{"compound": "hexagonal BiPO4", "space_group": "#152", "method": "HSE06", "calculated widest gap near the Fermi level [eV]": 5.781, "calculated gap between filled and empty levels [eV]": 5.781, "experiment": "BiPO4 (P21/c): band gap = 4.49 eV (powder, diffuse reflectance)"}
{"compound": "Hg2SiS4", "space_group": "#82", "system": "Ga substitutional on Hg (site 2 of 2), 1 in 10", "method": "r²SCAN+D4", "calculated widest gap near the Fermi level [eV]": 1.659, "calculated gap between filled and empty levels [eV]": 0.000}
{"compound": "GaAl4N5", "space_group": "#8", "method": "HSE06", "calculated widest gap near the Fermi level [eV]": 4.490, "calculated gap between filled and empty levels [eV]": 4.490}
{"compound": "B6P5As", "space_group": "#8", "system": "neutral P monovacancy (site 1 of 5), 24-atom cell", "method": "r²SCAN", "remark": "doubtful: the cell, or its vacuum, may be too small for this result", "calculated widest gap near the Fermi level [eV]": 1.129, "calculated gap between filled and empty levels [eV]": 1.129}
{"compound": "portlandite (CaH2O2)", "system": "neutral Ca self-interstitial, 70-atom cell", "method": "HSE06", "remark": "doubtful: the moment doesn't fit the electron count, so bands are partly filled on this k-mesh", "calculated widest gap near the Fermi level [eV]": 5.224, "calculated gap between filled and empty levels [eV]": 0.000, "net spin moment of the cell [μB]": 1.25, "largest spin moment on one atom [μB]": 0.114}
{"compound": "In3Al4As7", "space_group": "#8", "system": "neutral As monovacancy (site 5 of 7), 42-atom cell", "method": "HSE06", "remark": "doubtful", "calculated widest gap near the Fermi level [eV]": 0.561, "net spin moment of the cell [μB]": 0.500, "largest spin moment on one atom [μB]": 0.076}
{"compound": "Na2In2SiS6", "space_group": "#9", "system": "B substitutional on Si, 1 in 4", "method": "PBEsol", "remark": "doubtful", "calculated widest gap near the Fermi level [eV]": 1.565, "experiment": "undoped Na2In2SiS6 (monoclinic, Cc): band gap = 3.27 eV"}
{"compound": "CdZn2Se3", "space_group": "#119", "system": "neutral Zn on the Cd site, 30-atom cell", "method": "r²SCAN", "calculated widest gap near the Fermi level [eV]": 1.473, "calculated gap between filled and empty levels [eV]": 1.473}
{"compound": "SrTa2V2O11", "space_group": "#8", "system": "Nb substitutional on Ta (site 2 of 2), 1 in 4", "method": "PBEsol", "calculated widest gap near the Fermi level [eV]": 2.610, "calculated gap between filled and empty levels [eV]": 2.610}
{"compound": "TeAsI", "space_group": "#11", "system": "neutral As on the I site, 24-atom cell", "method": "HSE06+D3(BJ)", "calculated widest gap near the Fermi level [eV]": 1.438, "calculated gap between filled and empty levels [eV]": 0.000}
{"compound": "scheelite-type HfGeO4", "system": "Br substitutional on O, 1 in 16", "method": "LDA", "calculated widest gap near the Fermi level [eV]": 2.184, "calculated gap between filled and empty levels [eV]": 0.000}
{"compound": "tetragonal SrTiO3", "space_group": "#140", "system": "As substitutional on O (6-fold site), 1 in 24", "method": "HISS", "remark": "doubtful", "calculated widest gap near the Fermi level [eV]": 1.298, "experiment": "undoped SrTiO3 (perovskite, I4/mcm): band gap = 3.26 eV (single crystal, 3 K, optical absorption)"}
{"compound": "KTaO3", "space_group": "Pm-3m", "system": "Mg substituting for K, 1 in 8", "method": "r²SCAN", "remark": "doubtful: the cell's symmetry or starting geometry may have kept it from a lower structure", "calculated widest gap near the Fermi level [eV]": 2.814, "experiment": "undoped KTaO3 (perovskite, Pm-3m): band gap = 3.5 eV (approximate)"}
{"compound": "Rb4CaBr6", "space_group": "#167", "method": "HSE06", "calculated widest gap near the Fermi level [eV]": 5.329, "calculated gap between filled and empty levels [eV]": 5.329}
{"compound": "SiGe", "space_group": "#146", "method": "MN12-SX", "calculated widest gap near the Fermi level [eV]": 0.778, "calculated gap between filled and empty levels [eV]": 0.778, "experiment": "Si0.5Ge0.5 (alloy, amorphous): optical gap = 1.45 eV (film, hydrogenated a-Si,Ge:H, about 50 at.% Ge, glow discharge, Tauc plot)"}
{"compound": "Ga3AlN4", "space_group": "#42", "system": "neutral N monovacancy (site 1 of 4), 32-atom cell", "method": "r²SCAN+D3(BJ)", "calculated widest gap near the Fermi level [eV]": 2.087, "calculated gap between filled and empty levels [eV]": 0.417, "experiment": "Ga3AlN4 (alloy, P63mc): band gap = 3.95 eV (film, 106 nm, 300 K, spectroscopic ellipsometry)"}
{"compound": "GeSiCSn", "space_group": "#24", "method": "LC-ωPBE", "calculated widest gap near the Fermi level [eV]": 5.362, "calculated gap between filled and empty levels [eV]": 5.362}
{"compound": "Sr-åkermanite (Sr2MgSi2O7)", "space_group": "P-421m", "system": "La substituting for Sr, 1 in 8", "method": "r²SCAN+rVV10", "calculated widest gap near the Fermi level [eV]": 5.121, "calculated gap between filled and empty levels [eV]": 0.000, "experiment": "undoped Sr2MgSi2O7 (P-421m): optical gap = 7.29 eV (powder, 10 K, host exciton peak in synchrotron VUV excitation spectrum)"}
{"compound": "K2ScInO4", "space_group": "P2/m", "system": "S substituting for O (next to 2 In and 1 Sc), 1 in 16", "method": "rMS-RPBEl", "calculated widest gap near the Fermi level [eV]": 3.216, "calculated gap between filled and empty levels [eV]": 3.216}
{"compound": "LiSrBi", "space_group": "#62", "system": "Ca substitutional on Sr, 1 in 8", "method": "HSE06", "calculated widest gap near the Fermi level [eV]": 1.064, "calculated gap between filled and empty levels [eV]": 1.064}
{"compound": "BaSb", "space_group": "#189", "system": "neutral Sb monovacancy (site 1 of 2), 36-atom cell", "method": "PBEsol", "calculated widest gap near the Fermi level [eV]": 0.207, "calculated gap between filled and empty levels [eV]": 0.000}
{"compound": "CoZnSnO4", "space_group": "#74", "system": "neutral Zn monovacancy, 28-atom cell", "method": "PBE0", "calculated widest gap near the Fermi level [eV]": 1.223, "calculated gap between filled and empty levels [eV]": 0.000, "net spin moment of the cell [μB]": 12, "largest spin moment on one atom [μB]": 2.941}
{"compound": "TiSi4C5", "space_group": "#82", "method": "r²SCAN+D3(BJ)", "calculated widest gap near the Fermi level [eV]": 2.189, "calculated gap between filled and empty levels [eV]": 2.189}
{"compound": "pseudobrookite-type Al2TiO5", "system": "Fe substitutional on Ti, 1 in 6", "method": "PBEsol", "calculated widest gap near the Fermi level [eV]": 0.769, "calculated gap between filled and empty levels [eV]": 0.769}
{"compound": "LiTl2FeF6", "space_group": "#225", "system": "neutral F self-interstitial, 30-atom cell", "method": "r²SCAN+rVV10", "remark": "doubtful", "calculated widest gap near the Fermi level [eV]": 1.001}
{"compound": "inverse spinel CuGa2O4", "space_group": "Imma", "system": "Al substituting for Ga (4-fold site), 1 in 8", "method": "r²SCAN0", "calculated widest gap near the Fermi level [eV]": 4.518, "calculated gap between filled and empty levels [eV]": 4.518, "net spin moment of the cell [μB]": 4, "largest spin moment on one atom [μB]": 0.803, "experiment": "CuGa2O4 (amorphous): optical gap = 3.59 eV (film, as-deposited by RF sputtering, not crystallized, Tauc plot)"}
{"compound": "HPb2PF10", "space_group": "#2", "system": "Ge substitutional on Pb, 1 in 4", "method": "DD-RSH-CAM", "calculated widest gap near the Fermi level [eV]": 8.339, "calculated gap between filled and empty levels [eV]": 8.339}
{"compound": "InGa3As3Sb", "space_group": "#156", "system": "Al substitutional on Ga (next to 1 As and 3 Sb), 1 in 12", "method": "r²SCAN0+SOC", "calculated widest gap near the Fermi level [eV]": 0.843, "calculated gap between filled and empty levels [eV]": 0.843}
{"compound": "Pb5SnS5Te", "space_group": "#8", "method": "HSE06", "calculated widest gap near the Fermi level [eV]": 1.450, "calculated gap between filled and empty levels [eV]": 1.450}
{"compound": "ZrS3", "space_group": "#11", "system": "Ag substitutional on Zr, 25% Ag", "method": "HSE06+D3(BJ)", "remark": "doubtful", "calculated widest gap near the Fermi level [eV]": 1.218, "net spin moment of the cell [μB]": 0.341, "largest spin moment on one atom [μB]": 0.070, "experiment": "undoped ZrS3 (monoclinic, P21/m): optical gap = 2.17 eV (single crystal, optical transmission)"}
{"compound": "K2SrSnCl6", "space_group": "#146", "method": "HSE06", "calculated widest gap near the Fermi level [eV]": 4.702, "calculated gap between filled and empty levels [eV]": 4.702}
{"compound": "Sc4Al3N7", "space_group": "#12", "system": "Cd substitutional on Al (site 1 of 2), 1 in 9", "method": "HSE06", "calculated widest gap near the Fermi level [eV]": 1.913, "calculated gap between filled and empty levels [eV]": 0.000}